Simulation summary

## half-Heusler titanium nickel stannide
r2SCAN results
pressure derivative of the band gap: 4.1 meV/GPa
calculated hydrostatic deformation potential of the gap (dE_g/dlnV): -0.56 eV
calculated volume deformation potential of the minimum direct band gap: -1.88 eV
bulk modulus: 137 GPa
observed: bulk modulus = 124.9 GPa

## Ho(TeO3)Cl (Pnma)
r2SCAN results
remark: 4f levels left out
pressure derivative of the band gap: -103 meV/GPa
calculated hydrostatic deformation potential of the gap (dE_g/dlnV): 3.85 eV
calculated volume deformation potential of the minimum direct band gap: 4.46 eV
bulk modulus: 37.2 GPa

## C8H9NOS (P-1, triclinic)
r²SCAN+rVV10 results
pressure derivative of the band gap: -79.5 meV/GPa
calculated hydrostatic deformation potential of the gap (dE_g/dlnV): 0.90 eV
calculated volume deformation potential of the minimum direct band gap: 0.78 eV
bulk modulus: 11.4 GPa

## NiAsO4 (I41md)
r²SCAN+U results
pressure derivative of the band gap: -44.6 meV/GPa
calculated hydrostatic deformation potential of the gap (dE_g/dlnV): 7.91 eV
calculated volume deformation potential of the minimum direct band gap: 7.70 eV
relative change in magnetic moment per unit volumetric strain, (dM/M)/(dV/V): 0.40
bulk modulus: 177 GPa

## Bi1 Nd1 Pd1 (F-43m, cubic)
r²SCAN+rVV10 results
remark: 4f levels left out
pressure derivative of the band gap: 4.2 meV/GPa
calculated hydrostatic deformation potential of the gap (dE_g/dlnV): -0.35 eV
calculated volume deformation potential of the minimum direct band gap: -6.78 eV
bulk modulus: 85.3 GPa

## Ba2 S6 Ta1 Y1 (Fm-3m, cubic)
r²SCAN+rVV10 results
pressure derivative of the band gap: -19.0 meV/GPa
calculated hydrostatic deformation potential of the gap (dE_g/dlnV): 1.43 eV
calculated volume deformation potential of the minimum direct band gap: 1.43 eV
bulk modulus: 75.1 GPa

## Sr4Nb3O10(PO4) (P1)
r2SCAN results
pressure derivative of the band gap: -65.4 meV/GPa
calculated hydrostatic deformation potential of the gap (dE_g/dlnV): 5.76 eV
calculated volume deformation potential of the minimum direct band gap: 3.16 eV
bulk modulus: 88.0 GPa

## Ba3In2(PO4)4 (P21/c)
r2SCAN results
pressure derivative of the band gap: 84.3 meV/GPa
calculated hydrostatic deformation potential of the gap (dE_g/dlnV): -4.42 eV
calculated volume deformation potential of the minimum direct band gap: -4.42 eV
bulk modulus: 52.5 GPa